Calculated properties

Calculations on Y2CoPt [P4/mmm, #123] with DFT-r2SCAN yield a theoretical density of 8.796 g/cc, an average nearest-neighbor distance of 2.974 Å, a cell length a of 3.463 Å, a c-axis length of 6.799 Å and a ⟨d⟩ from the Pt site to its 8 NNs of 2.995 Å.

Calculations on KLaSn2O6 [I-42m, #121] (+2% biaxial strain in the (001) plane) with DFT-r2SCAN yield a strain energy E_s of 8.772 meV atom⁻¹ and a mean in-plane stress (negative in compression) of 5.427 GPa.

With DFT-PBEsol, we obtain for CuCr2Se4 [Fd-3m, #227] a net magnetic moment μ of 0.7 Bohr magnetons per atom. As measured, it has a net moment of 0.719 μB/atom (give or take 0.13, at 4.2 K, by magnetisation measurement).

Calculations on Y2Co4Si3P [P4mm, #99] (spins alternating (100) planes) with DFT-HSE06 (remark: doubtful: it includes the strain energy of another functional's geometry) yield an E − E(FM start) of 67.37 meV per Co atom.

With DFT-r2SCAN, we obtain for Ta4Rh [I4/m, #87] (-1.5% biaxial strain in the (001) plane) a D(E) averaged from about 0.2 eV below to about 0.2 eV above E_F of 0.640 states/eV per atom, a strain energy E_s of 7.561 meV atom⁻¹ and a mean in-plane stress (negative in compression) of -4.733 GPa.

Calculations on ZrMnPt2 [P4/mmm] with DFT-PBEsol yield a min. optical phonon freq. at Γ (imag. as negative) of 97.25 1/cm.

With DFT-HSE06, we obtain for Ti3VN2 [Imma, #74] a calculated band-gap energy of 0.0 eV.

Calculations on CmPd3 [Pm-3m, #221] with DFT-r2SCAN yield a volume per atom of 18 A^3/atom.